monoclinic Ga2TeSe4 [#12] by rVV10 -> heat of formation -0.39 eV per atom
Sr4TaNbN2O6 [Amm2] by rSCAN (remark: doubtful: it includes the strain energy of another functional's geometry) -> heat of formation -2.75 eV per atom
trigonal Ca-Y-Li-In compound CaYLi2In2 [#164] by DFT (PBEsol) -> heat of formation -0.36 eV per atom
cubic Ta-Co-Pt-Al compound TaCoPtAl [#216] by SCAN -> heat of formation -0.73 eV per atom
MnSeSN3Cl2 [P-1] by MACE-MPA-0 (machine-learned potential) (remark: doubtful: it includes the strain energy of another functional's geometry) -> heat of formation 0.03 eV per atom
tetragonal Ta-Fe-Al compound Ta2Fe3Al [#123] by optB88-vdW (remark: doubtful: it includes the strain energy of another functional's geometry) -> heat of formation -0.28 eV per atom
MgCuPI [Pmm2] by DFT-LDA (remark: doubtful: it includes the strain energy of another functional's geometry) -> heat of formation -0.34 eV per atom
orthorhombic ordered K2MgSn0.5Si0.5 [#38] by LAK -> heat of formation -0.07 eV per atom
monoclinic AgP3O8 [#12] by DFT (PBEsol) -> heat of formation -1.85 eV per atom
Mg3HgTi4N8 [P1] by DFT (PBEsol) -> heat of formation -1.15 eV per atom
tetragonal Al-Ni compound Al3Ni4 [#139] by PET-OMat-S (machine-learned potential) -> heat of formation -0.41 eV per atom
cubic U-Ni-Al compound UNi4Al [#216] by DFT (PBEsol) -> heat of formation -0.33 eV per atom
Ga7NP3As3 [R3m] by r2SCAN meta-GGA -> heat of formation -0.37 eV per atom
rhombohedral strontium gold phosphide (Sr2AuP) [#160] by RPA@r2SCAN -> heat of formation -0.97 eV per atom
KGaTe2 [Cccm] by PET-MAD-S 1.6 (machine-learned potential) -> heat of formation -0.79 eV per atom
hexagonal europium iron carbide (Eu3Fe2C6) [#176] by PBE+U -> heat of formation 0.02 eV per atom
rhombohedral Pb3Si3C8 [#160] by MACE-MPA-0 (machine-learned potential) (remark: doubtful: it relaxed to a cell whose proportions differ from the given one's by over 8%) -> heat of formation 0.96 eV per atom
trigonal ZnBe3S2Te2 [#156] by SevenNet-0 (machine-learned potential) -> heat of formation -0.52 eV per atom
monoclinic chromium nickel phosphide (Cr3NiP4) [#8] by PET-OMat-S (machine-learned potential) -> heat of formation -0.50 eV per atom
orthorhombic titanium cobalt boride (TiCo2B4) [#71] by revTPSS (remark: doubtful: it includes the strain energy of another functional's geometry) -> heat of formation -0.69 eV per atom
tetragonal Nb-Al compound Nb3Al [#123] by RPA@r2SCAN -> heat of formation -0.18 eV per atom [observed: Nb3Al (Pm-3n): formation enthalpy = -77 kJ/mol (powder, 298 K, Knudsen effusion vapour pressure)]
triclinic C5H6N2S5 [#2] by r2SCAN+D3(BJ) -> heat of formation -0.04 eV per atom
monoclinic ordered Sn0.3Si0.7 [#8] by DFT (PBEsol) -> heat of formation 0.11 eV per atom
MgMnCuPt [F-43m] by r2SCAN meta-GGA (remark: not the ground state) -> heat of formation -0.46 eV per atom
NaOsOBr4 [C2/m] by SevenNet-0 (machine-learned potential) (remark: doubtful: it includes the strain energy of another functional's geometry) -> heat of formation -0.91 eV per atom
trigonal Ni-Ag-Au-In compound NiAgAu2In2 [#156] by r2SCAN meta-GGA -> heat of formation -0.08 eV per atom
tetragonal titanium niobium oxide (TiNbO4) [#119] by SevenNet-l3i5 (machine-learned potential) -> heat of formation -2.71 eV per atom
tetragonal Ti-W-Ir compound Ti5W4Ir [#123] by PET-OMAD-S (machine-learned potential) -> heat of formation -0.16 eV per atom
tetragonal In3AgSb2Te2 [#115] by vdW-DF-C09 -> heat of formation -0.09 eV per atom
ScNbZr2Ti4As4 [Amm2] by r2SCAN meta-GGA -> heat of formation -1.03 eV per atom
orthorhombic ordered Cs0.75Na0.25Se [#71] by AM05 (remark: doubtful: it includes the strain energy of another functional's geometry) -> heat of formation -0.88 eV per atom
Ta6Ni7 [R-3m] by DFT-LDA (remark: doubtful: it includes the strain energy of another functional's geometry) -> heat of formation -0.28 eV per atom